Simulation summary

Crystal  Space group  Functional  Shear modulus [GPa]  Young's modulus [GPa]  Poisson ratio  Density [g/cm³]  Hydrostatic bulk modulus [GPa]  Universal anisotropy index  expt.
Y3Pd2Zn  P4/mmm  DFT (r2SCAN)  33.2  88.0  0.33  6.93  84.1  0.12  -
NiSnO3  No. 161  r²SCAN+U  93.0  241  0.29  6.79  194  0.06  -
NbPtGa2  No. 123  DFT (r2SCAN)  57.8  156  0.35  11.4  176  0.22  -
CaTiO3  No. 74  DFT (r2SCAN)  105  266  0.27  4.03  191  0.16  CaTiO3 (Pnma): shear modulus = 106 GPa (ultrasonic interferometry), bulk modulus = 175 GPa (ultrasonic interferometry); CaTiO3 (orthorhombic phase II, Pnma): density = 4.1 g/cm³ (298 K); CaTiO3 (perovskite, Pnma): Poisson's ratio = 0.25